compound; space group; system; measured; theory; remark; result
Cu2 La1 S4 Y1; #164; ε_biax = +0.75% in the (112̄0) plane; -; PBEsol; -; calculated bandgap energy 1.7 eV
ZnTi2Mo; P4/mmm; -; -; r2SCAN; doubtful; ħω_p,c 3.973 eV
3R-gallium monoselenide; -; uniaxial ε_[112̄0] = +1.6%, ε⊥ = 0; -; BEEF-vdW; -; "ΔE vs. the undeformed cell 1.505 meV per atom; uniaxial stress (+ tensile, − compressive) 1.225 GPa"
NaLi3O2; P-4m2; -; -; rMGGAC; -; calculated smallest direct gap 5.108 eV
Ta₂O₅ (tantalum(V) oxide); #12; ε_biax = -2% in the (100) plane; unstrained Ta2O5 (Amm2): band gap = 4.0 eV (powder, diffuse reflectance); HISS+SOC; -; calculated smallest direct gap 5.698 eV
Hf2InC; R3m; -; -; TM; -; "density of states within about 0.2 eV of the Fermi energy 0.247 states/eV per atom; average Fermi velocity 6.160 10⁵ m/s; E − E(P63/mmc) 25.77 meV per atom"
B3 Ga1 N4; #156; -; -; PBEsol; without LO-TO splitting; ω_max(Γ) 1216 1/cm
CaCu4Sb2; R-3m; -; -; r2SCAN; -; "ρ 6.958 g/cm3; mean nearest-neighbor separation 2.668 Å; length of lattice vector a 4.309 Å; c 23.95 Å; average distance from the Sb site to its 4 nearest neighbors 2.605 Å"
B1 N2 Na2 Rb1; #139; -; -; PET-MAD-S 1.6 (machine-learned potential); -; formation enthalpy -0.7 eV per atom
C1 Ta2 Zr1; #65; +2% (001) biaxial strain, out-of-plane dimension fixed; -; HISS; -; lowest optical phonon frequency at Γ (imaginary shown as negative) 127.2 1/cm
Au2 Ba4 S8 Sr1; #139; -; -; r2SCAN; -; formation enthalpy -1.6 eV per atom
As2 Hf1 Ni1 Sr1; #119; -; -; PBEsol+DMFT; -; "largest screened d-shell local moment in the paramagnetic phase 0.039 Bohr magnetons; max. d-shell μ_inst 0.988 Bohr magnetons"
ordered Mo₀.₇₅W₀.₂₅O₃; #8; ε_biax = -1.2% in the (001) plane; -; HISS; -; calculated bandgap energy 2.7 eV
In1 Mg2 Na1 S1 Se3; #8; -; -; PBEsol; -; "Hill-averaged shear modulus GH 11.16 GPa; Hill-averaged Young's modulus 30.65 GPa; maximum phonon frequency at Γ (simulation cell) 318.8 1/cm; excess enthalpy over a mechanical mixture of I4̄2m NaMg₂InSe₄ and I4̄2m NaMg₂InS₄ 1.400 meV per atom; Poisson's ratio (Voigt–Reuss–Hill average) 0.374; speed of sound (longitudinal, polycrystalline) 3.981 km s⁻¹"
ordered InP₀.₂As₀.₈; #44; -; -; LDA; doubtful: it includes the strain energy of another functional's geometry; formation enthalpy -0.2 eV per atom
Au1 Ge2 K1; #123; -; -; PBEsol; without LO-TO splitting; ω_max(Γ) 427 1/cm